Simulation summary

| Compound | Space group | Case | Method | Cell volume per atom [Å^3/atom] | measured |
|---|---|---|---|---|---|
| calomel (HgCl) | - | - | HSE06+D3 | 28.8 | volume 27.35 Å³/atom (diffraction) |
| Pb$_4$Fe$_3$O$_8$Cl | P4/mmm, no. 123 | at 12 GPa | DFT-PBEsol | 12.7 | Pb4Fe3O8Cl (P4mm) at ambient pressure: volume 14.70 Å³/atom (diffraction) |
| LiZn$_2$ScO$_4$ | I$\bar{4}$, no. 82 | - | DFT-HSE06 | 12.1 | - |
| Pb$_2$Sn$_2$MgS$_5$ | R3m, no. 160 | - | DFT-PBEsol | 23.3 | - |